DFT results

MgCoAl4O8 (space group F-43m) was studied in GGA-PBEsol, where its conduction-band effective mass equals 2.89 m0. Within r²SCAN, tin silicide (SnSi7) (space group P-4m2, #115) is found to have a minimum optical phonon frequency ω_min at the Γ point (imaginary modes negative) of 83.64 cm^-1. Within GGA-PBEsol, gallium fluoride (space group R-3c, #167) is found to have a total (electronic + ionic) dielectric constant of 6. tungsten ruthenium silicide (WRu5Si4) (space group P4/mmm, #123) was studied in MS-B86bl (remark: doubtful), where its N(E) within ~0.2 eV of EF equals 0.240 states/eV per atom. lutetium copper phosphide (LuCuP2) (space group P4/nmm, #129) was studied in HISS, where its cell volume per atom equals 16 Å^3/atom. Within GGA-PBEsol, Pt3SiGe4 (space group Pm, #6) is found to have a minimum optical phonon frequency ω_min at the Γ point (imaginary modes negative) of 54.77 cm^-1. CaAs4 (space group P21/c) was studied in PET-OMAD-S+D3(BJ) (machine-learned potential), where its Voigt–Reuss–Hill shear modulus equals 11.87 GPa, its VRH-averaged elastic modulus E equals 32.61 GPa, its Poisson's ratio (Hill) equals 0.374, its isotropic aggregate VP equals 3.636 km s⁻¹, its vt (polycrystal) equals 1.630 km s⁻¹ and its θD^el equals 186.6 K. Within HSE, intermetallic MgCdSc3Ag (space group I4/mmm, #139) (+2% biaxial strain in the (110) plane, other dimensions held) is found to have a N(E) within ~0.4 eV of EF of 0.607 states/eV per atom, an elastic strain energy of 8.034 meV per atom and an avg. in-plane stress (+ = tension) of 2.781 GPa. La2Ni4InSi3 (space group P-4m2) was studied in r²SCAN, where its cell volume per atom equals 17 Å^3/atom. wolframite indium niobate (+1% biaxial strain in the (001) plane) was studied in GGA-PBEsol, where its cell volume per atom equals 12 Å^3/atom. Measurements on unstrained InNbO4 (P2/c) find a volume of 11.96 Å³/atom (diffraction). C6H16ClIN2Zn (space group C2/c, #15) (at 3 GPa) was studied in HSEsol, where its calculated energy band gap equals 5.9 eV. nickel iridium silicide (NiIr2Si2) (space group P-3m1, #164) was studied in GGA-PBEsol, where its enthalpy of formation equals -0.6 eV per atom. Within GGA-PBEsol, Mg5Pd4Ni (space group P4/mmm) (remark: doubtful) is found to have a N(E) within ~0.2 eV of EF of 0.306 states/eV per atom. Within Stillinger-Weber (force field), Cd2Zn4STe2Se3 (space group Cm, #8) (-3% biaxial strain in the (001) plane) is found to have an elastic strain energy of 20.58 meV per atom and an avg. in-plane stress (+ = tension) of -4.454 GPa. hafnium tantalum cobalt silicide (HfTaCoSi2) (space group I-4m2, #119) was studied in GGA-PBEsol (remark: doubtful), where its MAE per atom (> 0 for easy axis) equals 0.046 meV per atom. Within r²SCAN, Ta2Nb4As3N3 (space group Cm, #8) is found to have an enthalpy of formation of -0.7 eV per atom. Within PBEsol+DMFT, vanadium selenide (V5Se4) (space group I4/m, #87) (+0.75% biaxial strain in the (001) plane) is found to have a highest long-lived on-site d-electron moment in the paramagnetic (PM) phase of 0.391 Bohr magnetons, a largest instantaneous d-shell magnetic moment of 1.947 Bohr magnetons and a quasiparticle mass enhancement of 1.424. Within PBEsol+SOC, aluminum diboride (space group P6/mmm, #191) is found to have a N(E) within ~0.2 eV of EF of 0.125 states/eV per atom. Within DSH, SrClI (space group C2/m, #12) (on the lattice of CaClI) is found to have a calculated smallest direct gap of 6.310 eV. Ti2SnS3Se3 (space group P3m1, #156) was studied in r²SCAN+rVV10, where its density equals 4.580 g/cm³, its ⟨dNN⟩ equals 2.529 Å, its cell parameter a equals 3.570 Å, its lattice parameter c equals 17.98 Å and its average distance from the Ti site to its 6 nearest neighbors equals 2.533 Å. intermetallic WCo4Ga3 (space group P4/mmm, #123) was studied in PET-OMat-S (machine-learned potential), where its cell volume per atom equals 12 Å^3/atom. Within DD-r²SCANH, Sr3Ga3Ge2TaO14 (space group P321, #150) (+3% biaxial strain in the (0001) plane, other dimensions held) is found to have a calculated energy band gap of 6.7 eV. hafnium titanate (space group P-421m, #113) (-0.5% biaxial strain in the (001) plane) was studied in DFT-LDA, where its calculated smallest direct gap equals 2.377 eV. Within GGA-PBEsol, SrMg5 (space group P6/mmm) is found to have an enthalpy of formation of 0.0 eV per atom. Within GAM, sodium indium chloride (NaIn2Cl3) (space group Immm, #71) is found to have a cell volume per atom of 32 Å^3/atom. Pb5Ge2Sn3 (space group Imm2, #44) was studied in r²SCAN, where its cell parameter a equals 4.623 Å, its b lattice parameter equals 4.651 Å, its lattice parameter c equals 33.37 Å, its density equals 7.115 g/cm³, its ⟨dNN⟩ equals 2.818 Å and its minimum first-shell distance around Sn equals 2.729 Å. vacancy-ordered double perovskite Rb2PtCl6 (space group Fm-3m) (-0.5% biaxial strain in the (001) plane) was studied in GGA-PBEsol (remark: doubtful), where its conduction-band effective mass equals 0.68 m0. intermetallic Pt2Pd3 (space group I4/mmm, #139) was studied in MACE-MPA-0 (machine-learned potential), where its Voigt–Reuss–Hill shear modulus equals 58.35 GPa, its VRH-averaged elastic modulus E equals 158.9 GPa, its single-crystal elastic constant C11 equals 304.4 GPa, its single-crystal elastic constant C12 equals 110.7 GPa, its single-crystal elastic constant C13 equals 166.6 GPa and its single-crystal elastic constant C33 equals 229.7 GPa. Within r²SCAN, intermetallic Au5Zn3 (space group P4/mmm, #123) (+1% biaxial strain in the (001) plane) is found to have a cell parameter a of 3.270 Å, a lattice parameter c of 12.13 Å, a density of 15.12 g/cm³, a ⟨dNN⟩ of 2.704 Å, a minimum first-shell distance around Au of 2.681 Å and a largest Au–ligand distance in the first coordination shell of 3.270 Å. Within MACE-MPA-0 (machine-learned potential), intermetallic Ru3Ni2 (space group R-3m, #166) is found to have a cell volume per atom of 13 Å^3/atom. intermetallic RhCo5Ni4 (space group P3m1, #156) (-2.25% biaxial strain in the (0001) plane) was studied in GGA-PBEsol, where its magnetic moment per atom equals 1.1 Bohr magnetons per atom. Y5CoAu4 (space group P4/mmm) was studied in PET-OMat-S (machine-learned potential), where its cell volume per atom equals 22 Å^3/atom.